Computed values

Formula  Symmetry  Case  Theory  Remark  Result  experiment
α-quartz silicon(IV) oxide  -  +1% biaxial strain parallel to (0001)  PBEsol  -  cell length a 5.008 Å; lattice constant c 5.446 Å; density ρ 2.530 g/cm³; average nearest-neighbor distance ⟨dNN⟩ 1.621 Å; minimum first-shell coordination distance d_min of O 1.621 Å; longest O bond length in the first coordination shell 1.624 Å  unstrained SiO2 (alpha-quartz, P3121): a = 4.913, c = 5.405 Å (powder XRD); unstrained SiO2 (β-quartz (low-temperature form, trigonal), P3121): density 2.65 g/cm³ (293 K)
NiC3P4  I-42m  at 4 GPa  PET-OMat-S (machine-learned potential)  -  volume per atom 11.3 Å^3/atom  -
ScAlN2 (scandium aluminum nitride)  R-3m, #166  -  PBE  -  calculated Eg^dir 2.575 eV  -
NiTaO4 (nickel tantalum oxide)  Cmmm, #65  -  PBE  -  enthalpy of formation -1.87 eV per atom  -
Ba2TiPbO6 (barium titanium lead oxide)  P4/mmm, #123  -  MACE-MPA-0 (machine-learned potential)  -  volume per atom 14.8 Å^3/atom  -
In3GaAl2As6 (indium gallium aluminum arsenide)  P3m1, #156  constrained to the In3GaAl2P6 lattice  PBEsol  -  directional harmonic mean hole mass ⟨1/mh*⟩⁻¹ 0.144 m_0  -
AlBN2  P3m1, #156  -  PBE  without LO-TO splitting  highest-frequency Γ mode without LO–TO splitting 1003 cm-1  -
In3GaP4 (indium gallium phosphide)  Pmm2, #25  -  PBEsol  -  enthalpy of formation -0.24 eV per atom  -